DFT results

crystal & symmetry & system & experiment & method & remark & result \\
\hline
rutile titanium dioxide & P4_2/mnm, #136 & - & bulk modulus = 215 GPa (rutile) & r²SCAN & - & bulk modulus 235 GPa \\
NTaTi & P4/nmm, #129 & - & - & r²SCAN & - & shear modulus 100 GPa; Young's modulus 265 GPa \\
CsPt2S3 & R-3m & - & - & the RPA on a reaction (on r2SCAN's orbitals) & - & energy to give off solid S by the RPA 1.10 eV per S atom \\
B2Fe5Ni3Y2 & P6mm, #183 & (10-10) surface & - & r²SCAN & - & surface energy 2.2 J/m2 \\
As4GeHg2Si & I-4, #82 & - & - & HSEsol & - & formation energy -0.1 eV/atom \\
B6Ba2CaO12 & R-3, #148 & - & - & r²SCAN & - & formation energy -2.9 eV/atom \\
alpha-zirconium nitride iodide & - & - & - & diffusion Monte Carlo on cohesion (with LDA's fixed nodes) & - & cohesive energy by diffusion Monte Carlo 5.697 eV per atom \\
Co2MnSi & Imm2, #44 & - & Co2MnSi (Fm-3m): saturation moment per atom = 1.27 μB & r²SCAN & - & magnetic moment 1.5 μB/atom \\
Be2MgSe3 & Cc, #9 & (101) surface & - & r²SCAN & - & surface energy 0.5 J/m2 \\
YNiSi & Pnma & - & - & the RPA on the bulk modulus (on r2SCAN's orbitals) & - & bulk modulus by the RPA 110 GPa \\
HfWO4 & P-1 & - & - & r²SCAN & - & formation energy -2.8 eV/atom \\
IrCuB & Fdd2 & - & volume = 11.74 Å³/atom (diffraction) & r²SCAN & - & volume 12 Å³/atom \\
GeLuRh & Pnma, #62 & - & - & r2SCAN+rVV10 & - & shear modulus 67 GPa; Young's modulus 175 GPa \\
KIrF6 & R-3 & - & - & r²SCAN & - & formation energy -2.1 eV/atom \\
LiO6RuSr3 & R-3c, #167 & (01-12) surface & - & r²SCAN & may be polar & surface energy 1.5 J/m2 \\
ThCr2Si2-type Co2Si2Sr & I4/mmm, #139 & - & - & r²SCAN & - & formation energy -0.5 eV/atom \\